Calculated properties

Calculations on ScTaP2 (#123) with DFT-PBEsol yield a calculated bandgap energy of 0.0 eV.
Calculations on ZrCu2Ga (#225) (uniaxial strain ∥ [111]: -1.5%) with DFT-HSE06 yield a calculated bandgap energy of 0.0 eV.
Calculations on SeS (#1) with HSEsol yield a calculated bandgap energy of 2.5 eV.
With RS-DDH, we obtain for BiSbTe2I2 (Pm) a calculated bandgap energy of 1.5 eV.
Measurements on unstrained Ca3GeO (Imma) find a band gap of 0.8 eV (powder, diffuse reflectance). Calculations on cubic antiperovskite Ca3GeO (uniaxial strain ∥ [001]: +1.5%) with DFT-HSE06 yield a calculated bandgap energy of 0.4 eV.
With DFT-HSE06, we obtain for SrLi2SiTe4 (#121) ((001)-plane biaxial strain: +2.4%) a calculated bandgap energy of 1.3 eV.
With optB86b-vdW, we obtain for Nb2WMo4 (#160) a calculated bandgap energy of 0.0 eV.
Calculations on CaSn2Se3 (P-3m1) with DFT-r2SCAN yield a calculated bandgap energy of 0.5 eV.
With SCAN, we obtain for SnPtS2Te2 (#156) a calculated bandgap energy of 0.0 eV.
Calculations on Ba2CaSeO6 (Fm-3m) with GW (G0W0@r2SCAN) yield a calculated bandgap energy of 4.8 eV.
With evGW@r2SCAN, we obtain for ordered Ga0.75Al0.25Sb (#38) a calculated bandgap energy of 1.1 eV.
Calculations on NbRuPtCu (#47) with DFT (LDA) yield a calculated bandgap energy of 0.0 eV.
With optB88-vdW, we obtain for Ta2Pb (#63) a calculated bandgap energy of 0.0 eV.
Calculations on SrCuAgGeS3Se (#1) (under 4 GPa pressure) with DFT (LDA) yield a calculated bandgap energy of 0.6 eV.
With HSE06+D3(BJ), we obtain for Bi3SbTe6 (#6) a calculated bandgap energy of 0.8 eV.
With DFT-HSE06, we obtain for ordered Ge0.25Si0.75 (#51) a calculated bandgap energy of 1.1 eV.
When GaP (F-43m) is measured, the band gap is 2.25 eV (zincblende, indirect). Calculations on GaP with HISS yield a calculated bandgap energy of 2.5 eV.
As measured, SiP (Cmc21) has a band gap of 1.71 eV. With rVV10, we obtain for SiP (#12) a calculated bandgap energy of 0.9 eV.
In experiments on CeO2 (Fm-3m), the band gap is 3.2 eV (fluorite, single crystal, UV-visible absorption). Calculations on ceria (CeO2) (#225) with DFT-HSE06 yield a calculated bandgap energy of 3.6 eV.
With DFT-HSE06, we obtain for DyFe2O6 (#162) a calculated bandgap energy of 0.0 eV.
With AM05, we obtain for TiV2CN2 (#156) a calculated bandgap energy of 0.0 eV.
As measured, Sn3N4 (γ, spinel, Fd-3m) has a band gap of 1.55 eV. Calculations on Sn3N4 (Pnma) with DFT-PBEsol yield a calculated bandgap energy of 0.3 eV.
With DFT-HSE06, we obtain for Ti2Pd2GeSi (#160) (+2.4% biaxial strain in (0001), no Poisson relaxation) a calculated bandgap energy of 0.9 eV.
Calculations on YSAt (#11) (at the lattice parameters of BiSAt) with DFT-HSE06 yield a calculated bandgap energy of 3.5 eV.